DFT results

Compound	Space group	Case	Functional	Remark	Result	lab value
cubic OsCaBa₂O₆	Fm3̄m, #225	at 12 GPa	DFT (PBE)	-	lattice constant a 8.199 Å; density 7.242 g/cm³; mean distance to the nearest neighbour 2.138 Å; shortest distance from Ca to its first shell of neighbours 2.187 Å; longest distance from Ca to its first shell of neighbours 2.187 Å; change in volume -8.359 %	OsCaBa2O6 (double perovskite, Fm-3m) at ambient pressure: a = 8.319 Å
orthorhombic NiSi	Pmmn, #59	-	DFT (PBEsol)	-	lattice constant a 2.964 Å; lattice constant b 3.263 Å; lattice constant c 4.677 Å; density 6.371 g/cm³; mean distance to the nearest neighbour 2.334 Å	a = 3.027 Å (powder XRD, on the paper's own axes); NiSi (B31 (MnP type), Pnma): density 5.86 g/cm³
trigonal Mo₂W₃TaN₆	P3m1, #156	(0001) in-plane biaxial strain of +1.6%	r2SCAN meta-GGA	-	lattice constant a 2.925 Å; lattice constant c 17.07 Å; density 13.24 g/cm³; mean distance to the nearest neighbour 2.191 Å; shortest distance from Mo to its first shell of neighbours 2.220 Å; longest distance from Mo to its first shell of neighbours 2.249 Å	-
rhombohedral SnPbSTe	R3m, #160	-	DFT (PBE)	-	lattice constant a 4.379 Å; lattice constant c 21.58 Å; density 6.750 g/cm³; mean distance to the nearest neighbour 3.013 Å; shortest distance from S to its first shell of neighbours 2.950 Å; longest distance from S to its first shell of neighbours 3.044 Å	-
NbCo2	Fd-3m	-	DFT (PBEsol)	-	lattice constant a 6.636 Å; density 9.581 g/cm³; mean distance to the nearest neighbour 2.481 Å	a = 6.755 Å (MgCu2 type)
cubic C	Fd3̄m, #227	-	DFT (PBE)	-	lattice constant a 3.573 Å; density 3.497 g/cm³; mean distance to the nearest neighbour 1.547 Å	a = 3.57 Å (diamond, experimental reference value), density 3.52 g/cm³ (diamond, CVD)
L10 MnPd	P4/mmm	-	DFT (PBE)	-	lattice constant a 2.848 Å; lattice constant c 3.648 Å; density 9.055 g/cm³; mean distance to the nearest neighbour 2.717 Å	a = 2.877, c = 3.585 Å (diffraction)
triclinic RuLaBa₂O₆	P1̄, #2	+1% uniaxial strain parallel to [100]	DFT (PBEsol)	-	lattice constant a 6.021 Å; lattice constant b 5.967 Å; lattice constant c 6.048 Å; density 6.621 g/cm³; mean distance to the nearest neighbour 2.144 Å; shortest distance from Ru to its first shell of neighbours 1.954 Å	-
hexagonal Mn₄Hf₉As	P6₃/mmc, #194	-	DFT (PBE)	-	lattice constant a 8.469 Å; lattice constant c 8.356 Å	-
MoZrSe₄	-	2D form, uniaxially strained in-plane by +0.5%, normal to a shortest lattice vector	DFT (PBEsol)	doubtful: the cell may not be fully relaxed	lattice constant a 3.424 Å; mean distance to the nearest neighbour 2.569 Å; height between the outermost atoms 3.467 Å; shortest distance from Zr to its first shell of neighbours 2.636 Å; longest distance from Zr to its first shell of neighbours 2.723 Å; transverse strain in the plane -0.101 %	-
hexagonal Sc₅GaN₆	P6̄m2, #187	+1.5% uniaxial strain parallel to [0001]	r2SCAN meta-GGA	-	lattice constant a 3.668 Å; lattice constant c 13.60 Å; density 3.968 g/cm³; mean distance to the nearest neighbour 2.118 Å; shortest distance from N to its first shell of neighbours 2.118 Å; longest distance from N to its first shell of neighbours 2.311 Å	-
La2FeAlO6	R-3	-1.6% biaxial strain in the (0001) plane	DFT (PBEsol)	-	lattice constant a 5.277 Å; lattice constant c 13.15 Å; density 7.170 g/cm³; mean distance to the nearest neighbour 1.994 Å; shortest distance from Al to its first shell of neighbours 1.871 Å; longest distance from Al to its first shell of neighbours 1.871 Å	-
rhombohedral GaBP₂	R3m, #160	at 4.5 GPa	DFT (PBEsol)	-	lattice constant a 3.460 Å; lattice constant c 17.41 Å; density 3.932 g/cm³; mean distance to the nearest neighbour 2.046 Å; mean distance from the Ga site to its 4 nearest neighbours 2.244 Å	-
Ge3Si13	Cm	-1% uniaxial strain along [100]	DFT (PBE)	-	lattice constant a 25.37 Å; lattice constant b 3.915 Å; lattice constant c 6.773 Å; density 2.889 g/cm³; mean distance to the nearest neighbour 2.372 Å; shortest distance from Si to its first shell of neighbours 2.359 Å	-
cubic Bi₄VNa₈	Fd3̄m, #227	-	DFT (PBE)	-	lattice constant a 14.94 Å	-
orthorhombic ordered Ga₀.₇₅Al₀.₂₅P	Pmm2, #25	-2% uniaxial strain parallel to [001]	DFT (PBE)	-	lattice constant a 3.919 Å; lattice constant b 7.835 Å; lattice constant c 5.391 Å; density 3.611 g/cm³; mean distance to the nearest neighbour 2.376 Å; shortest distance from Al to its first shell of neighbours 2.373 Å	-
tetragonal SnPb₃STe₃	P4/mmm, #123	-	DFT (PBEsol)	-	lattice constant a 4.442 Å; lattice constant c 12.55 Å; density 7.743 g/cm³; mean distance to the nearest neighbour 3.054 Å; shortest distance from Pb to its first shell of neighbours 2.949 Å; longest distance from Pb to its first shell of neighbours 3.329 Å	-
K2ClBr	R-3m	-	DFT (PBEsol)	-	lattice constant a 4.522 Å; lattice constant c 22.21 Å; density 2.451 g/cm³; mean distance to the nearest neighbour 3.176 Å	-
orthorhombic ordered Hf₀.₅Ti₀.₅O₂	Pmn2₁, #31	(001) in-plane biaxial strain of +1.5%	DFT (PBEsol)	-	lattice constant a 3.941 Å; lattice constant b 6.301 Å; lattice constant c 9.004 Å; density 4.313 g/cm³; mean distance to the nearest neighbour 1.886 Å; shortest distance from Ti to its first shell of neighbours 1.791 Å	unstrained Hf0.5Ti0.5O2 (Pbcn): density 7.21 g/cm³
tetragonal HfAl₂BaO₆	P4/mmm, #123	-	DFT (PBE)	-	lattice constant a 3.775 Å; lattice constant c 7.524 Å; density 7.214 g/cm³; mean distance to the nearest neighbour 2.011 Å	-
MnS	Cmc21	-0.75% uniaxial strain along [100]	DFT (PBE)	-	lattice constant a 3.872 Å; lattice constant b 6.653 Å; lattice constant c 6.414 Å; density 3.498 g/cm³; mean distance to the nearest neighbour 2.367 Å; shortest distance from S to its first shell of neighbours 2.367 Å	unstrained MnS (Fm-3m): density 3990 kg/m³ (298 K)
cubic TiSiO₄	F4̄3m, #216	initialized in the F4̄3m phase	DFT (PBEsol)	-	lattice constant a 7.908 Å; density 1.880 g/cm³; mean distance to the nearest neighbour 1.655 Å; shortest distance from Ti to another atom 1.797 Å	-
SnPbO₂	-	2D form	DFT (PBEsol)	-	lattice constant a 4.085 Å; lattice constant b 10.99 Å; mean distance to the nearest neighbour 2.209 Å; height between the outermost atoms 2.407 Å	-
trigonal In₄Cu₃Ni₅	P3m1, #156	-	DFT (PBEsol)	-	lattice constant a 4.240 Å; lattice constant c 10.57 Å; density 9.520 g/cm³; mean distance to the nearest neighbour 2.565 Å; shortest distance from Ni to its first shell of neighbours 2.547 Å; longest distance from Ni to its first shell of neighbours 3.054 Å	-